Calculations on Hf3 O8 V1 in No. 6 with r²SCAN yield a magnetization M of 0.08 μB per atom.
Calculations on Co2Ir3Al4 in Pmmm (spins parallel) with r²SCAN yield a magnetization M of 0.55 μB per atom.
With GGA-PBEsol, we obtain for Mn1 O8 Rh2 W1 in No. 10 (remark: doubtful: it relaxed to a cell whose proportions differ from the given one's by over 8%) a magnetization M of 0.21 μB per atom.
With GGA-PBEsol, we obtain for Mn4Co3Ni in Amm2 (on the lattice of Ti4Co3Ni) a magnetization M of 2.21 μB per atom.
Calculations on Cr1 Cu1 Te2 in No. 166 (external pressure of 2 GPa) with r²SCAN yield a magnetization M of 0.75 μB per atom.
With optB88-vdW, we obtain for U3RuRh2Sn3 in P-6 (+1.5% biaxial strain in the (0001) plane) a magnetization M of 0.62 μB per atom.
Calculations on Ag2 Co1 I4 in No. 111 (++− spin pattern) with sX-LDA yield a magnetization M of 0.14 μB per atom.
With GGA-PBEsol, we obtain for Al1 Co2 Ta1 in No. 225 (-2% (110) biaxial strain) a magnetization M of 0.46 μB per atom. Experimentally, unstrained Al1 Co2 Ta1 (Fm-3m) has a saturation moment per atom of 0.375 μB.